First-principles data

Q: What does PET-OMat-S (machine-learned potential) give for Zn3Pb3TeS2Se3 (P31m) (remark: doubtful: the cell is unstable against strain in DFT)?
A: The stiffness matrix element C11 is 52.82 GPa, the stiffness matrix element C12 is 22.81 GPa, the stiffness matrix element C13 is 18.65 GPa, the stiffness matrix element C33 is 46.50 GPa and the stiffness matrix element C44 is -8.50 GPa.

Task: estimate the DFT-PBE result for Al3In3Sb3PAs2 (Cm) (at 1.5 GPa) (remark: doubtful: the gap is so narrow that the bands may be crossed or inverted).
Answer: calculated Eg 0.12 eV

Task: estimate the DFT-r2SCAN result for Ru2Ge3 (P-4c2).
Answer: V/N 15.3 Å³/atom
Experimentally, it has a volume of 14.76 Å³/atom (diffraction).

Task: estimate the PBE+D3(BJ) result for tsumoite (bismuth monotelluride).
Answer: cell length a 4.425 Å, lattice constant c 23.82 Å, D_calc 8.301 g/cm^3, average nearest-neighbor distance ⟨dNN⟩ 3.102 Å, shortest Te–neighbor distance in the first coordination shell 3.074 Å and longest Te bond length in the first coordination shell 3.251 Å
Measurements on it find a = 6.47 Å (298 K) and a density of 8.16 g/cm³ (tsumoite, measured specific gravity).

Task: estimate the EAM (force field) result for Co8WTi3 (R3m).
Answer: Voigt–Reuss–Hill shear modulus 71.50 GPa, modulus of elasticity (Hill average) 188.8 GPa, stiffness matrix element C11 278.1 GPa, stiffness matrix element C12 128.4 GPa, stiffness matrix element C13 118.9 GPa and stiffness matrix element C33 286.2 GPa

Q: What does DFT-PBE give for TaNbN2 (P-6m2) (+3% uniaxial strain along [11-20])?
A: The V/N is 11.1 Å³/atom.

Q: What does DFT-r2SCAN give for Nb2ZrHfO8 (Amm2)?
A: The cell length a is 3.566 Å, the lattice parameter b is 7.128 Å, the lattice constant c is 10.23 Å, the D_calc is 7.455 g/cm^3, the average nearest-neighbor distance ⟨dNN⟩ is 2.046 Å and the shortest Hf–neighbor distance in the first coordination shell is 2.046 Å.

Task: estimate the PBE+U result for InNiF4 (Pbcn).
Answer: total magnetic moment per atom 0.00 μB per atom

Q: What does DFT (LDA) give for ZnCdSSe (P3m1)?
A: The hole conductivity effective mass (directional harmonic mean) is 0.254 m_e.

Q: What does PW91 give for MgLi (P4/mmm)?
A: The V/N is 20.4 Å³/atom.

Task: estimate the PBE+D3 result for Al3NPAs (P3m1) (+1.5% uniaxial strain along [0001]).
Answer: E(ε) − E(0) 2.161 meV atom⁻¹ and uniaxial normal stress (compression negative) 2.786 GPa

Q: What does DFT-PBEsol give for HgCdMgSe3 (P3m1) (-0.8% biaxial strain in the (11-20) plane) (remark: doubtful: the gap is so narrow that the bands may be inverted)?
A: The effective mass of electrons is 0.04 m_e.

Task: estimate the DFT-HSE06 result for SnSi4C5 (I-4m2).
Answer: calculated minimum direct band gap 2.087 eV

Q: What does DFT-PBEsol give for Fe2PtNi (Pmmm) (+1.5% biaxial strain in the (010) plane)?
A: The V/N is 12.3 Å³/atom.

Task: estimate the DFT-PBEsol result for NbTaY2O8 (C2) (-0.75% biaxial strain in the (100) plane).
Answer: V/N 12.0 Å³/atom

Q: What does DFT-PBE give for chalcopyrite zinc silicon diarsenide (I-42d)?
A: The hole conductivity effective mass (directional harmonic mean) is 0.135 m_e.

Q: What does MACE-MPA-0 (machine-learned potential) give for TaScBa2O6 (Pmm2) (-1.5% uniaxial strain along [100])?
A: The V/N is 14.4 Å³/atom.

Task: estimate the DFT-PBEsol result for Al3SbAs2 (P3m1).
Answer: compression modulus 64 GPa

Task: estimate the DFT-PBE result for Na5In3O4 (P2).
Answer: E_form -1.01 eV atom⁻¹

Task: estimate the WC result for Tl2ClBr (R-3m).
Answer: compression modulus 24 GPa

Task: estimate the DFT-PBE result for an isolated sheet of CaBr2 (calcium dibromide) (on the lattice of PbBr2).
Answer: average nearest-neighbor distance ⟨dNN⟩ 2.973 Å, geometric thickness (center to center of the outermost atoms) 2.925 Å and mean distance between the calcium site and the 6 closest atoms 2.973 Å

Q: What does PET-OMat-S (machine-learned potential) give for CuCo5 (P-62m) (+1.2% uniaxial strain along [1-100])?
A: The V/N is 11.0 Å³/atom.

Q: What does PET-OMat-S (machine-learned potential) give for an isolated sheet of WSSe (-2% biaxial strain in its plane)?
A: The E(ε) − E(0) is 12.24 meV atom⁻¹ and the mean normal membrane stress (tension positive) is -3.326 N/m.

Task: estimate the DFT-PBEsol result for MoWTe4 (P-6m2).
Answer: calculated Eg 0.72 eV